Computed values

## jeppeite (potassium hexatitanate)
r²SCAN+D4 results
atomic volume: 12.6 Å^3/atom
measured: volume 12.73 Å³/atom (diffraction)

## Ga3CuK2Se6 (C2/c)
rVV10 results
atomic volume: 27.1 Å^3/atom
measured: volume 26.18 Å³/atom (293 K, diffraction)

## lithium orthoborate (Li3BO3) (P21/c)
revPBE results
electronic dielectric constant: 2.59

## filled skutterudite Os4CeP12
rVV10 results
magnetic moment: 0.00 Bohr magnetons per atom

## cattierite (cobalt disulfide)
MACE-MPA-0 (a learned potential that was trained on PBE), at its own relaxed structure and not DFT's results
E_form: -0.34 eV per atom
measured: formation enthalpy -153.1 kJ/mol (298 K)

## EuCdGeS4 (Ama2), on the r2SCAN structure
CAM-B3LYP results
theoretical smallest valence-to-conduction band separation at the same k-point: 5.17 eV
measured: band gap 2.5 eV (orthorhombic)

## rock-salt BaO (Fm-3m)
revTPSS results
elastic stiffness c33: 129 GPa
elastic stiffness c44: 32.6 GPa
elastic stiffness c66: 32.6 GPa
measured: C44 33.68 GPa (rock salt, 298 K)

## GaDy4SbS9 (Aea2)
r²SCAN0 results
unit-cell parameter a: 13.453 angstrom
cell parameter along the b axis: 13.816 angstrom
cell length c: 14.064 angstrom
measured: a = 13.476, b = 13.81, c = 14.011 Å (293 K, diffraction, on the paper's own axes)

## Ni3TeO6 (R3)
RPBE results
speed of sound for longitudinal waves: 6.18 km/s
transverse sound velocity: 3.28 km/s
characteristic Debye temperature Θ: 490 K

## thorium(IV) nitride (Th3N4) (R-3m)
LAK results
E_form: -1.83 eV per atom
measured: formation enthalpy -1300 kJ/mol, or -1.93 eV/atom (298 K)

## Ga4Pb4GeS12 (P-421c)
revPBE+D3 results
unit-cell parameter a: 12.597 angstrom
cell length c: 5.993 angstrom
measured: a = 12.673, c = 6.128 Å

## L12 uranium trialuminide
PBE results
remark: in its own antiferromagnetic order
magnetic moment: 0.00 Bohr magnetons per atom

## rock-salt thorium monosulfide
revPBE results
atomic volume: 23.6 Å^3/atom
measured: volume 22.80 Å³/atom (diffraction)

## Cr5Si3 (I4/mcm)
LAK results
local spin moment on Cr: 2.62 μB
local spin moment on Si: 0.03 μB

## orthorhombic arsenic(V) oxide
HSE06 results
atomic volume: 12.2 Å^3/atom
measured: volume 12.07 Å³/atom (diffraction)

## Na2CdGe2S6 (Cc)
r²SCAN+D4 results
atomic volume: 23.9 Å^3/atom
measured: volume 23.99 Å³/atom (296 K, diffraction)